MgNb₂O₆ (P-42₁m, No. 113) by GGA-PBE → E_form -2.75 eV per atom [measured: MgNb2O6 (Pbcn): formation enthalpy -2576 kJ/mol (powder, DSC heat of reaction of MgO with Nb2O5)]
LaYO₃ (P3m1, No. 156), (11-20) face, thickness t = 3.8 Å by HSE06@PBE → calculated minimum direct energy gap 4.574 eV
Li₄InGa₃Se₈ (R3m, No. 160) by MACE-MPA-0+D3(BJ) (machine-learned potential) → E_form -0.83 eV per atom
Cd₂Zn₃S₅ (Cm, No. 8), Znᵢ[0] center, 30-atom cell, chemical potentials of the pure elements by GGA-PBE (remark: doubtful: it includes the strain energy of another functional's geometry) → ΔE_f 2.85 eV
CuAu-ordered Ga₂AsSb by GGA-PBEsol → lattice parameter along the a axis 4.178 angstrom, lattice constant c 5.902 angstrom
ScInSi₂O₇ (C2, No. 5), Zn_In center, 1 in every 4 substituted by GGA-PBE (remark: doubtful: it includes the strain energy of another functional's geometry) → ΔE_sub 2.33 eV
Na₂Be₂O₃ (P2₁/c, No. 14), (001) face, thickness t = 7.4 Å by r2SCAN+D3(BJ) → E_vac − E_VBM 4.86 eV
Zr₂N (P4₂/mnm, No. 136), C_N center, 1 in every 8 substituted by GGA-PBE → DOS near E_F (about ±0.4 eV) 0.518 states/eV per atom